Computed values

Task: estimate the GGA-PBE result for a film, in (001) orientation, of scandium indium nitride Sc2InN3 (≈10-Å-thick layer, film plane {110} in the underlying cubic frame, outermost Sc exchanged for Ga).
Answer: work function φ 5.0 eV

Q: What does GGA-PBEsol give for a (100) slab of lanthanum copper antimonide LaCuSb2 [P4/nmm] (8.7 Å thick film) (remark: doubtful)?
A: The work function φ is 3.7 eV.

Q: What does PBE+D2 give for a free-standing 2D crystal of Cu2SO?
A: The work function φ is 5.0 eV.

Q: What does DFT-LDA give for a sheet of WTe2 [Pmn21] (3 layers)?
A: The work function φ is 4.6 eV.
As measured, WTe2 (Pmn21) has a work function of 4.9 eV ((001) face, laser ARPES).

Q: What does GGA-PBEsol give for a (11-20) slab of titanium niobium nitride TiNbN2 [P-6m2] (8.7 Å thick film)?
A: The work function φ is 4.0 eV.

Q: What does r²SCAN give for a film, in (001) orientation, of molybdenum germanide MoGe2 (around 8 Å in thickness)?
A: The work function φ is 4.5 eV.

Task: estimate the PW91 result for a (010) slab of marcasite FeTe2 [Pnnm] (12.3 Å thick film) (remark: doubtful).
Answer: work function φ 4.6 eV

Task: estimate the rev-vdW-DF2 result for the (100) surface of TiNbP2 [Imm2] (6.6 Å film).
Answer: work function φ 4.8 eV

Task: estimate the GGA-PBEsol result for a (100) slab of barium lanthanum arsenide Ba3LaAs2 [Immm] (4.7 Å thick film).
Answer: work function φ 2.3 eV

Q: What does GGA-PBE give for a (010) slab of titanium platinum silicide TiPtSi2 [Pmn2_1] (11.3 Å thick film)?
A: The work function φ is 4.0 eV.

Task: estimate the revPBE result for a (100) slab of ordered PdGe0.5Si0.5 [Pmn2_1] (5.2 Å thick film).
Answer: work function φ 4.3 eV

Task: estimate the GGA-PBE result for a (111) film of Ru (about 11 Å thick, with Co for the outermost Ru).
Answer: work function φ 4.7 eV

Task: estimate the optB88-vdW result for a (110) slab of NbRh intermetallic [P4/mmm] (8.0 Å thick film).
Answer: work function φ 4.6 eV

Task: estimate the r²SCAN result for a (11-20) slab of calcium phosphide Ca2P [R-3m] (6.2 Å thick film).
Answer: work function φ 2.7 eV

Q: What does GGA-PBEsol give for a free-standing 2D crystal of Ni2Ga2S4BrCl3?
A: The work function φ is 5.7 eV.

Task: estimate the GGA-PBE result for a (11-20) slab of AlCu intermetallic [P-6m2] (11.0 Å thick film).
Answer: work function φ 4.0 eV

Task: estimate the PBE+U result for a free-standing 2D crystal of tin copper oxide SnCuO2 [P4mm] (4 layers thick).
Answer: work function φ 5.1 eV

Task: estimate the GGA-PBEsol result for a (100) slab of Cu2Sb-type MnAlGe [P4/nmm] (9.6 Å thick film).
Answer: work function φ 4.6 eV

Task: estimate the GGA-PBE result for a (001) slab of scandium zirconium carbide ScZr2C3 [I4/mmm] (13.8 Å thick film).
Answer: work function φ 4.5 eV

Task: estimate the GGA-PBE result for a (001) slab of MnP-type PtGe [Pnma] (6.1 Å thick film).
Answer: work function φ 4.6 eV

Q: What does GGA-PBEsol give for a (110) slab of B2 CoAl (8.0 Å thick film)?
A: The work function φ is 5.0 eV.

Task: estimate the r²SCAN+SOC result for a (11-20) slab of tantalum lead sulfide TaPbS2 [P6_3/mmc] (6.8 Å thick film).
Answer: work function φ 4.0 eV

Q: What does GGA-PBEsol give for the (110) surface of TiNbGe2Si2 [F222] (4.2 Å film)?
A: The work function φ is 4.5 eV.

Q: What does GGA-PBE give for a (11-20) slab of LaTiAl4 intermetallic [P6/mmm] (6.7 Å thick film)?
A: The work function φ is 3.9 eV.